Computed values

When TaN (P6/mmm) at ambient pressure is measured, the volume is 11.28 Å³/atom (diffraction). When cubic TaN (pressure: 2.5 GPa) is calculated with PET-OMat-S (machine-learned potential), the volume is 10.7 A^3/atom.
We ran HSE06+BSE on Pb2H3Cl (space group P-3m1) (on the lattice of Pb2H3Br) and found that its exciton binding energy (lowest direct state) is 0.209 eV, its E_X (lowest bright state) is 2.259 eV and its threshold energy for strong absorption (10 per micrometer) is 2.071 eV.